Simulation summary

Task: estimate the DFT (r2SCAN) result for rhombohedral B6N5As (R32) (remark: doubtful: it includes the strain energy of another functional's geometry).
Answer: formation energy from the elements -0.72 eV/atom

Task: estimate the PBE+D3(BJ) result for gamma-InSe (R3m) (-3% [0001] uniaxial strain).
Answer: lowest zone-centre optic mode frequency (negative when imaginary) 40.22 cm⁻¹

Q: What does DFT (PBEsol) give for tetragonal NbTi2HfN4 (P4mm) (+1.5% equibiaxial strain in (100))?
A: The electronic DOS in a window of about ±0.2 eV centered on the Fermi energy is 0.406 states/eV per atom, the energy difference ΔE with respect to the unstrained lattice is 7.845 meV atom⁻¹ and the half-trace of the in-plane stress tensor (compression negative) is 8.266 GPa.

Q: What does DFT (PBE) give for an ultrathin sheet of SnSe (+1% equibiaxial in-plane strain) (remark: doubtful)?
A: The longest Se bond length in the first coordination shell is 3.324 Å.

Q: What does DFT (r2SCAN) give for monoclinic Ti2ZrVN4 (C2/m)?
A: The ⟨d_NN⟩ (V site, 6-fold coordination) is 2.177 Å.

Task: estimate the DFT (PBE) result for FeCr2S2Se2 (C2/m) (+1.6% biaxial strain in the (001) plane).
Answer: net spin moment 0.29 μB per atom

Task: estimate the optB88-vdW result for trigonal VSeTe (P-3m1) (using the MoSeTe cell parameters).
Answer: DOS(E_F) 0.186 states/eV per atom, spin polarisation of the electronic states near the Fermi level -59.52 % and maximum atom-resolved spin moment 0.940 Bohr magnetons

Task: estimate the DFT (r2SCAN) result for orthorhombic VCrO4 (Cmcm).
Answer: ρ 4.005 g/cm³, average distance from each atom to its closest neighbor 1.754 Å, lattice parameter a 5.560 Å, cell parameter along the b axis 8.246 Å, cell parameter along the c axis 6.038 Å and ⟨d_NN⟩ (V site, 4-fold coordination) 1.727 Å
In experiments on VCrO4 (Cmcm), a = 5.589, b = 8.252, c = 5.993 Å (on the paper's own axes).

Task: estimate the DFT (PBE) result for tetragonal Co6AlTi (P4/mmm).
Answer: formation energy from the elements -0.23 eV/atom

Task: estimate the DFT (PBE) result for orthorhombic WTaGe2Si2 (Amm2).
Answer: formation energy from the elements -0.19 eV/atom

Task: estimate the DFT (PBEsol) result for trigonal Al2GaSb3 (P3m1) (+2.4% equibiaxial strain in (10-10)).
Answer: lowest zone-centre optic mode frequency (negative when imaginary) 43.23 cm⁻¹

Task: estimate the HSE06@PBE result for CsCl-type CsBr (-2.4% equibiaxial strain in (110)).
Answer: calculated energy band gap 5.80 eV
Experimentally, unstrained CsBr (CsCl type, Pm-3m) has a band gap of 7.3 eV (mostly low-temperature values).